| formula | symmetry | case | functional | remark | result | expt. |
|---|---|---|---|---|---|---|
| BaGaGeH | P3m1 | - | WC | - | lowest optical phonon frequency at Γ (imaginary shown as negative) 103.8 cm-1 | - |
| SnO2 | P6222, hexagonal | - | GGA-PBEsol | without LO-TO splitting | highest Γ-point phonon frequency 883 cm-1 | SnO2 (rutile, P42/mnm): highest zone-centre phonon = 779.2 cm⁻¹ (powder, Raman) |
| Ti2N2ClBr | Pmm2, orthorhombic | -0.75% biaxial strain in the (001) plane | MACE-MPA-0+D3(BJ) (machine-learned potential) | - | lowest optical phonon frequency at Γ (imaginary shown as negative) 80.60 cm-1 | - |
| ZnMgO2 | R-3m, rhombohedral | +3% uniaxial strain along [0001] | GGA-PBE | - | ε_s 20.5 | - |
| AuPt | R-3m, rhombohedral | - | GGA-PBEsol | - | average volume per atom 15.9 A^3/atom | - |
| KCsCl2 | R-3m, rhombohedral | at 4 GPa | GGA-PBEsol | - | change in cell volume -15.16 % | - |
| GeSiO4 | P63mc, hexagonal | at 20 GPa | GGA-PBEsol | - | average volume per atom 17.2 A^3/atom | - |
| Ta2YLuO8 | P2, monoclinic | - | MACE-MPA-0 (machine-learned potential) | without LO-TO splitting | highest Γ-point phonon frequency 783 cm-1 | - |
| WC-type MoN | - | +2% uniaxial strain along [1-100], other dimensions held | PET-MAD-S 1.6 (machine-learned potential) | - | E_strain 5.184 meV atom⁻¹; uniaxial stress (tension positive) 8.090 GPa | - |
| Mo3WN4 | P2/m, monoclinic | +3% uniaxial strain along [010] | GGA-PBE | - | average volume per atom 10.3 A^3/atom | - |
| Fe3Sb | Pm-3m, cubic | - | PET-OMat-S (machine-learned potential) | - | K_0 95 GPa | - |
| In4Te2SeS | P3m1, trigonal | -1% biaxial strain in the (0001) plane | HSE06@PBE | - | calculated energy gap 0.60 eV | - |
| Cr2OTeI2 | Pmm2, orthorhombic | - | GGA-PBE | - | magnetization M 1.02 μB/atom | - |
| Al4S3Se3 | P2/m, monoclinic | - | PBEsol+D3(BJ) | doubtful | directionally averaged hole effective mass (harmonic mean) 0.566 mₑ | - |
| SnZrPb2O6 | P4/mmm, tetragonal | - | AM05 | - | directionally averaged hole effective mass (harmonic mean) 1.686 mₑ | - |
| wurtzite CdS | - | - | PET-OMAD-S (machine-learned potential) | without LO-TO splitting | highest Γ-point phonon frequency 294 cm-1 | CdS (F-43m): highest zone-centre phonon = 246 cm⁻¹ (film, 4.1 nm, 100 K, in situ resonant Raman) |
| Ba2TiSnO6 | P4/mmm | -1% uniaxial strain along [001] | GGA-PBEsol | doubtful | directionally averaged hole effective mass (harmonic mean) 1.100 mₑ | - |
| WMoMnB2 | Cmmm | - | GGA-PBEsol | - | average volume per atom 10.4 A^3/atom | - |
| InGa3O6 | Cm | - | GGA-PBEsol | doubtful | directionally averaged hole effective mass (harmonic mean) 1.528 mₑ | - |
| GeSi2 | P-3m1, trigonal | +2.4% biaxial strain in the (0001) plane | GW (G0W0@PBE) | - | calculated direct gap E_g,dir 1.155 eV | - |
| wurtzite ZnO | - | - | vdW-DF-cx | - | average volume per atom 12.1 A^3/atom | volume = 11.90 Å³/atom (293 K, diffraction) |
| HfSiC2 | P63mc, hexagonal | +1.5% biaxial strain in the (10-10) plane | GGA-PBEsol | - | unit-cell edge length c 10.87 angstrom; calculated density 7.241 g/cm³; mean distance to the closest neighbouring atom 1.952 angstrom; minimum first-shell distance around Hf 2.082 angstrom; first-shell Hf bond distance (max.) 2.245 angstrom; out-of-plane strain normal to (10-10) -1.141 % | - |
| In2Hf2O7 | Fd-3m | at 6 GPa | GGA-PBEsol | - | average volume per atom 12.0 A^3/atom | - |
| ZnPbI4 | P3m1, trigonal | +1.2% biaxial strain in the (0001) plane | HSE06@PBE | - | calculated energy gap 2.01 eV | - |